Cl substituting for Se in MgSc2Se4 (I41/amd) (1 in 16) was studied in DFT-PBEsol, where its lattice parameter along the a axis equals 7.835 Å, its c equals 11.05 Å, its average bond length at the dopant site (4 nearest neighbors) equals 2.730 Å and its relative change in volume per atom equals -0.601 %.
Within DFT-PBE, a Si-on-N substitution (site 1 of 2) in Sc2GaN3 (Immm, No. 71) (16.7% Si substitution) is found to have a lattice parameter along the a axis of 3.120 Å, a length of lattice vector b of 5.107 Å, a c of 10.04 Å, an average bond length at the dopant site (6 nearest neighbors) of 2.730 Å and a relative change in volume per atom of 20.27 %.
Within DFT-PBEsol, FeNiCu (P3m1) is found to have a lattice parameter along the a axis of 2.483 Å and a c of 6.150 Å.
NiCuAl2 (P4/mmm, No. 123) was studied in DFT-PBE, where its lattice parameter along the a axis equals 2.926 Å, its c equals 5.915 Å, its D_calc equals 5.777 g/cc, its ⟨dNN⟩ equals 2.525 Å and its smallest interatomic separation equals 2.506 Å.
Within DFT-PBEsol, C substituting for N (site 5 of 5) in InGa2Al2N5 (Cm) (10% C) is found to have a lattice parameter along the a axis of 16.84 Å, a length of lattice vector b of 3.226 Å, a c of 4.543 Å, an average bond length at the dopant site (4 nearest neighbors) of 1.981 Å and a relative change in volume per atom of 1.477 %.
Within DFT-PBEsol, HfGeSi4N8 (I-4) is found to have a lattice parameter along the a axis of 6.764 Å and a c of 6.602 Å.
A Bi-on-Pb substitution in PbSiC2 (R3m, No. 160) (-1% biaxial strain in the (0001) plane (indexed on the ordered cell), 14.3% Bi doping) was studied in DFT-PBE, where its lattice parameter along the a axis equals 3.384 Å, its c equals 17.27 Å, its average bond length at the dopant site (4 nearest neighbors) equals 2.265 Å and its relative change in volume per atom equals 1.127 %.
Within DFT-r2SCAN, Hg substituting for In in Ag6InSn (P4/mmm) (1 in 4) is found to have a lattice parameter along the a axis of 5.977 Å, a c of 4.163 Å, an average bond length at the dopant site (12 nearest neighbors) of 2.976 Å and a relative change in volume per atom of -0.085 %.
A C-on-P substitution in Nb4As3P (Cm, No. 8) (site fraction 1/6) was studied in DFT-r2SCAN, where its lattice parameter along the a axis equals 12.15 Å, its length of lattice vector b equals 3.419 Å, its c equals 6.823 Å, its average bond length at the dopant site (6 nearest neighbors) equals 2.407 Å and its relative change in volume per atom equals -0.992 %.
In experiments on CoAl (Pm-3m), a = 2.86 Å. Within DFT-r2SCAN, beta-cobalt aluminide is found to have a lattice parameter along the a axis of 2.821 Å.
As measured, BaTiO3 (Pm-3m) has a = 3.98 Å (perovskite (E2_1), indexed as cubic perovskite type) and a density of 6.02 g/cm³ (cubic). Within DFT-PBE, cubic BTO (Pm-3m, No. 221) is found to have a lattice parameter along the a axis of 4.021 Å, a D_calc of 5.954 g/cc, a ⟨dNN⟩ of 2.177 Å and a mean interatomic distance between titanium and its 6 nearest neighbouring atoms of 2.011 Å.
A thin film exposing the (0001) face of RhPd2 (~14 Å slab cut parallel to the {111} planes of the cubic parent structure) was studied in DFT-PBE, where its lattice parameter along the a axis equals 2.765 Å, its ⟨dNN⟩ equals 2.730 Å and its thickness excluding van der Waals radii equals 11.17 Å.
A Bi-on-Zn substitution in MgZnGe2O6 (R3, No. 146) (site fraction 1/4) was studied in DFT-PBEsol, where its lattice parameter along the a axis equals 5.055 Å, its c equals 14.08 Å, its average bond length at the dopant site (3 nearest neighbors) equals 2.232 Å and its relative change in volume per atom equals 5.327 %.
Within DFT-r2SCAN, Cd2SSe (Cm, No. 8) is found to have a lattice parameter along the a axis of 15.69 Å, a length of lattice vector b of 4.255 Å and a c of 10.12 Å.
A B-on-Si substitution in alpha-quartz silicon dioxide (P3121, No. 152) (11.1% B substitution) was studied in DFT-PBE, where its lattice parameter along the a axis equals 4.946 Å, its c equals 5.445 Å, its average bond length at the dopant site (4 nearest neighbors) equals 1.471 Å and its relative change in volume per atom equals -3.619 %.
RuCuAl4 (I422, No. 97) was studied in DFT-r2SCAN, where its lattice parameter along the a axis equals 5.937 Å and its c equals 5.151 Å.